Q: What does DFT (PBE) give for trigonal Hf2N2S [P-3m1]?
A: The ε(0) is 24.5.

As measured, unstrained Sr2MgWO6 (I4/m) has an optical gap of 3.6 eV (at room temperature, from the onset of optical absorption).
Task: estimate the r2SCAN meta-GGA result for cubic strontium magnesium tungstate [Fm-3m] (+1.2% biaxial strain in the (001) plane).
Answer: calculated min. direct gap 3.292 eV

Task: estimate the PET-MAD-S 1.6 (machine-learned potential) result for trigonal Al3As2Sb [P3m1] (-0.75% uniaxial strain along [0001]).
Answer: wavenumber of the lowest-lying optical phonon at the Brillouin zone centre (negative if imaginary) 54.44 1/cm

Q: What does r2SCAN meta-GGA give for orthorhombic TiBi2ZnO6 [Amm2] (remark: doubtful: it includes the strain energy of another functional's geometry)?
A: The ΔE relative to P4mm is 8.56 meV per atom.

Q: What does DFT (PBEsol) give for trigonal In2LaN3 [P-3m1]?
A: The mean atomic volume is 14.2 Å3/atom.

Task: estimate the r2SCAN meta-GGA result for orthorhombic MoWHf2Si8 [Cmm2].
Answer: density 8.113 g/cm³, average distance from each atom to its closest neighbor 2.620 angstrom, unit-cell edge length a 4.630 angstrom, b lattice parameter 8.140 angstrom, c 9.356 angstrom and avg. NN distance at the Hf site (10 neighbors) 2.738 angstrom

Task: estimate the DFT (PBEsol) result for rhombohedral WTa3C4 [R-3m] (at 5 GPa).
Answer: N(E) within ~0.2 eV of E_F 0.332 states/eV per atom

Task: estimate the MACE-MPA-0 (machine-learned potential) result for tetragonal Ga2Fe3Mn3C2 [P-4m2].
Answer: shear modulus (VRH average) 88.97 GPa, aggregate Young's modulus Y (VRH) 223.4 GPa, elastic stiffness coefficient c11 310.5 GPa, elastic stiffness coefficient c12 71.72 GPa, elastic stiffness coefficient c13 75.39 GPa and elastic stiffness coefficient c33 304.1 GPa